Computed values

Crystal & Symmetry & Functional & Largest driving force per Mo atom to decompose in water at pH 0 from −0.2 to 0.2 V [eV] \\
\hline
InMo3Se3 & P63/m & derived from a Pourbaix diagram (r2SCAN, with tabulated energies of ions and oxides) & 1.25 \\